Computed values

crystal	space group	system	observed	theory	remark	result
TaPt2 (001) surface	Pnma, no. 62	film 4.3 angstroms in thickness	-	r2SCAN+D3(BJ)	-	DOS near E_F (about ±0.2 eV) 0.533 states/eV per atom
Y3AuAl3Si2	P31m, no. 157	-	-	DFT-PBEsol	-	DOS near E_F (about ±0.4 eV) 0.454 states/eV per atom
Pb2CdS3 (100) surface	Immm, no. 71	film 4.0 angstroms in thickness	-	WC	doubtful: it includes the strain energy of another functional's geometry	specific surface energy 0.36 J/m2
Fe2Co3	R-3m, no. 166	-	-	EAM (force field)	not the ground state	atomic volume 11.3 Å³ per atom
V3Ru2Ga2	R-3m, no. 166	-	-	DFT-r2SCAN	-	DOS near E_F (about ±0.2 eV) 0.350 states/eV per atom
Sr2Rh3Sb4 (001) surface	Fmmm, no. 69	film 13.3 angstroms in thickness	-	HSEsol	-	work function 3.66 eV
TaNb2MoS8	Pmm2, no. 25	neutral sulfur monovacancy (V_S) (site 2 of 4), 24-atom supercell, referenced to the pure elements	-	rVV10	-	energy of formation 2.46 eV
MgAgBi (110) surface	F-43m, no. 216	film 7.0 angstroms in thickness	-	HSEsol	-	work function 4.20 eV
Y3Rh (100) surface	Pnma, no. 62	film 10.6 angstroms in thickness	-	DFT-r2SCAN	-	specific surface energy 1.27 J/m2
CaPdNiP2 (100) surface	I-4m2, no. 119	film 8.0 angstroms in thickness	-	DFT-HSE06	doubtful: it includes the strain energy of another functional's geometry	specific surface energy 1.06 J/m2
MnRuIrGa	R3m	neutral Ir-on-Ga antisite, 32-atom cell, from the pure elements	-	DFT-PBEsol	-	energy of formation 2.46 eV
scheelite-type CaMoO4	I41/a	Te substituting for Ca, 1 in 8	-	DFT-PBEsol	doubtful: the cell isn't fully relaxed	energy of substitution 8.64 eV
Ga2S2Te	Cc	(010) surface, 13.9 Å film	-	HSEsol	-	E_vac − E_CBM 4.35 eV
Ni3Te2Se4 (010) surface	C2/m, no. 12	film 5.5 angstroms in thickness	-	DFT-r2SCAN	-	average distance from each atom to its closest neighbor 2.341 Å; vertical distance between the film's topmost and bottommost nuclei 3.800 Å; shortest nearest-neighbor distance 2.253 Å
Sn2PtS5Se	Cm, no. 8	isolated sheet, 2-layer slab	-	DFT-PBEsol	-	calculated electronic band gap 1.26 eV
Zn2SiO4-V	Imma, no. 74	gallium substitutional on silicon (Ga_Si), site fraction 1/4	-	DFT-PBEsol	-	energy of substitution 4.11 eV
KBiS2	P-3m1	(10-10) surface, 10.5 Å film	bulk KBiS2 (alloy, Fm-3m): band gap 1.23 eV (diffuse reflectance)	DFT-HSE06	-	calculated direct band gap 2.528 eV
BiSb5Se3Te6	P3m1, no. 156	-	-	HSE06+D3(BJ)	-	calculated largest energy gap near the Fermi level 0.453 eV; calculated gap between the highest occupied and lowest unoccupied levels 0.453 eV
YMn2B2 (100) surface	I4/mmm, no. 139	film 3.4 angstroms in thickness	-	DFT-HSE06	-	net magnetization 1.63 Bohr magnetons per atom
ordered Hf0.2Ti0.8C (100) surface	C2/m, no. 12	film 8.9 angstroms in thickness	-	rev-vdW-DF2	-	work function 4.24 eV
KV2Br5Cl	Cm, no. 8	-	-	DFT-r2SCAN	-	average nearest-neighbor distance around Cl (CN = 2) 2.426 Å; average nearest-neighbor distance around Br (CN = 2) 2.591 Å
Ta3V2S8	C2/m	-	-	DFT-r2SCAN	doubtful: the cell and its end members may not have kept one structure	V5S8–Ta5S8 mixing energy (C2/m endmembers as reference) -14.35 meV/atom
TiVW4N6	Pm, no. 6	sulfur substitutional on nitrogen (S_N) (site 4 of 6), site fraction 1/12	-	DFT-HSE06	-	energy of substitution 2.79 eV
ordered Hf0.5Ti0.5Au4Zn3	Cmmm, no. 65	-	-	SCAN	doubtful: it includes the strain energy of another functional's geometry	TiAu4Zn3–HfAu4Zn3 mixing energy (Cmmm endmembers as reference) -1.340 meV/atom